First-principles data

compound	symmetry	case	functional	remark	maximum zone-center phonon frequency (no LO-TO splitting) [cm⁻¹]	expt.
HKO3S	P-1	-	MACE-MPA-0 (machine-learned potential)	without LO-TO splitting	3094	-
CoSn8	P-62m	-	PET-OMat-S (machine-learned potential)	without LO-TO splitting	181	-
CeCoRu	Imma	-	PET-OMat-S (machine-learned potential)	without LO-TO splitting	256	-
AsBa2OPZn2	Cm	-	SevenNet-0+D3(BJ) (machine-learned potential)	without LO-TO splitting	262	-
O4SiZr	Pmmm	constrained to the GeSiO4 lattice	GGA-PBEsol	without LO-TO splitting	1215	unstrained O4SiZr (zircon, tetragonal, I41/amd): highest zone-centre phonon 1008 cm⁻¹ (Raman spectroscopy)
C4SiTi2W	P3m1	-	HSE06	without LO-TO splitting	785	-
AlRu3W4	Pmmm	-	MACE-MPA-0 (machine-learned potential)	without LO-TO splitting	287	-
C14H12N2O4	P-1	-	PET-OMAD-S+D3(BJ) (machine-learned potential)	without LO-TO splitting	3112	-